{"formula": "orthorhombic BaCaZn₂Sn₂", "sg": "Imm2, no. 44", "case": "at 1 GPa", "xc": "DFT-r2SCAN", "volume [Å³ per atom]": 28.0}
{"formula": "trigonal Ge₄Si₅C₃", "sg": "P3m1, no. 156", "case": "+1.6% biaxial strain in the (0001) plane, other dimensions held", "xc": "r2SCAN-L", "density of states within about 0.4 eV of the Fermi level [states/eV per atom]": 0.092}
{"formula": "rhombohedral In₄C₃", "sg": "R-3m, no. 166", "xc": "DFT-r2SCAN", "volume [Å³ per atom]": 17.0}
{"formula": "Nb4Co3Ni3Al2", "sg": "Pm", "xc": "rMS-RPBEl", "density of states within about 0.4 eV of the Fermi level [states/eV per atom]": 1.136}
{"formula": "triclinic Sn₄SiCGe₄", "sg": "P1, no. 1", "case": "-1% biaxial strain in the (001) plane", "xc": "DFT-PBEsol", "volume [Å³ per atom]": 23.4}
{"formula": "L12 VRh₃", "case": "+1.6% biaxial strain in the (111) plane", "xc": "DFT-r2SCAN", "lattice constant a [Å]": 3.809, "density [g/cm³]": 10.81, "mean distance to the nearest neighbour [Å]": 2.672, "shortest distance from V to its first shell of neighbours [Å]": 2.672, "longest distance from V to its first shell of neighbours [Å]": 2.715, "strain normal to the (111) plane [%]": -0.792, "experiment": "unstrained VRh3 (Pm-3m): a = 3.795 Å (diffraction)"}
{"formula": "tetragonal Nb₄CO₂N", "sg": "P4/mmm, no. 123", "xc": "DFT-PBEsol", "formation energy [eV per atom]": -1.22}
{"formula": "Sc5Bi4S", "sg": "I4/mmm", "xc": "DFT (LDA)", "density of states within about 0.2 eV of the Fermi level [states/eV per atom]": 0.327}